crystal, space group, case, functional, volume [Å³/atom], experiment
WCl2Br2, Cm, at 3 GPa, vdW-DF2, 24.9, -
AuCs₂SbI₆, "P4/mmm, tetragonal", -, MACE-MPA-0 (machine-learned potential), 45.4, -
GeO₂, "I4/mmm, tetragonal", -, PET-OMat-S (machine-learned potential), 21.7, GeO2 (P42/mnm): volume = 9.22 Å³/atom (diffraction)
pyrochlore Sn₂Bi₂O₇, "Fd3̄m, cubic", +2% uniaxial deformation along [001], MACE-MPA-0 (machine-learned potential), 14.1, -
GeBiSbSe4, I-4m2, -, MACE-MPA-0 (machine-learned potential), 27.6, -
Fe2Ge3, P-4c2, -, r²SCAN, 13.4, -
SiSe₂, "P3₁21, trigonal", under biaxial strain of +1% in the (0001) plane, RPBE, 28.9, unstrained SiSe2 (Ibam): volume = 28.28 Å³/atom (diffraction)
ordered Sc₀.₅Ga₀.₅N, "C2/m, monoclinic", -, PBE, 10.7, -
ordered Mg₀.₁₂₅Zn₀.₈₇₅O, "P3m1, trigonal", under biaxial strain of -3% in the (0001) plane, rigid-ion Morse (force field), 11.4, -
NaZn2Ge2, I4/mmm, -, r²SCAN, 18.8, -
W2Mo2S3Se5, P3m1, -1% biaxial strain in the (0001) plane, MACE-MPA-0+D3(BJ) (machine-learned potential), 19.2, -
TaWMo2, P2/m, -1% biaxial strain in the (001) plane, EAM (force field), 16.0, -
In3GaTe4, I422, -0.8% uniaxial strain along [001], MACE-MPA-0 (machine-learned potential), 32.4, -
Fe₃Y, "R3̄m, rhombohedral", +1.5% uniaxial deformation along [0001], CHGNet 0.3.0 (machine-learned potential), 15.4, -
PbH₄, "Cmcm, orthorhombic", -, PBEsol, 11.4, -
AlCsSeTe, "Fmmm, orthorhombic", +1.5% uniaxial deformation along [010], PBE, 36.0, -